{"compound": "antiperovskite Mg3NBi", "system": "5 GPa", "method": "GGA-PBEsol", "remark": "without LO-TO splitting", "highest zone-center phonon [cm⁻¹]": 472}
{"compound": "Ba2AuP", "space_group": "Fm-3m", "method": "GGA-PBEsol", "elastic constant C44 [GPa]": 21.98, "Poisson's ratio (Hill average)": 0.260, "longitudinal speed of sound in a polycrystal [km/s]": 3.266, "transverse speed of sound in a polycrystal [km/s]": 1.859, "elastic Debye temperature [K]": 200.4}
{"compound": "ZrTaN2", "space_group": "No. 164", "method": "r²SCAN", "formation energy [eV per atom]": -1.30}
{"compound": "Fr2AgSbBr2Cl4", "space_group": "I4/mmm", "method": "r²SCAN+D4", "formation energy [eV per atom]": -1.49}
{"compound": "potassium sodium niobate", "space_group": "No. 160", "method": "r²SCAN", "static dielectric constant": 52.0, "measured": "KNaNb2O6 (alloy, Amm2): static permittivity 450 (300 K)"}
{"compound": "BaSr3S4", "space_group": "No. 123", "method": "GGA-PBEsol", "bulk modulus [GPa]": 51}
{"compound": "LiRuBr4", "space_group": "No. 82", "method": "SevenNet-0 (machine-learned potential)", "remark": "without LO-TO splitting", "highest zone-center phonon [cm⁻¹]": 245}
{"compound": "Ta2Zr2MoP5", "space_group": "P-6m2", "method": "PET-OMat-S (machine-learned potential)", "lowest optical phonon at the zone centre (negative if imaginary) [cm⁻¹]": 74.07}
{"compound": "AlB4N3P2", "space_group": "No. 160", "system": "-2% equibiaxial strain in (0001)", "method": "HSE", "calculated band gap [eV]": 0.86}
{"compound": "Ta2Pd", "space_group": "P4/nmm", "system": "+0.75% shear strain between [001] and [100]", "method": "r²SCAN", "lowest optical phonon at the zone centre (negative if imaginary) [cm⁻¹]": 80.25}
{"compound": "wurtzite ZnO", "space_group": "P63mc", "system": "+3% shear strain between [1-100] and [11-20]", "method": "r²SCAN", "calculated smallest direct gap [eV]": 1.205, "measured": "unstrained ZnO (wurtzite, P63mc): band gap 3.37 eV"}
{"compound": "Pb4S2SeTe", "space_group": "R3m", "method": "MACE-MPA-0 (machine-learned potential)", "lowest optical phonon at the zone centre (negative if imaginary) [cm⁻¹]": 10.16}
{"compound": "Al4SeS3H4", "space_group": "No. 1", "method": "r²SCAN", "remark": "doubtful", "electron effective mass [electron masses]": 0.78}
{"compound": "ruthenium monosilicide", "space_group": "No. 62", "method": "SevenNet-l3i5 (machine-learned potential)", "volume [Å³ per atom]": 13.9}
{"compound": "GaBP2", "space_group": "No. 156", "system": "+1.5% equibiaxial strain in (0001)", "method": "HSE", "remark": "without LO-TO splitting", "highest zone-center phonon [cm⁻¹]": 755}
{"compound": "Ta4SiC", "space_group": "No. 10", "method": "rev-vdW-DF2", "volume [Å³ per atom]": 15.9}